BaMgAg (space group Pnma, No. 62), (001) face, 17.9 Å thick
functional: HSE12s
remark: doubtful: it includes the strain energy of another functional's geometry
surface energy: 0.51 J/m^2

ordered Mg0.5Zn0.5O (space group Cmmm, No. 65), neutral V_O center (site 3 of 4), 24-atom host supercell
functional: r2SCAN
calculated max. energy gap near E_F: 1.416 eV
calculated E_LUMO − E_HOMO: 1.416 eV
experiment: Mg0.5Zn0.5O (alloy, P63mc): band gap = 4.5 eV (film)

Cd2OSe (space group Pnma), (100) surface, 15.0 Å film
functional: PBEsol+D3
electron affinity: 5.00 eV

ZrTi3Co4Ni4Zn4 (space group I222)
functional: r2SCAN
calculated electronic band gap: 0.00 eV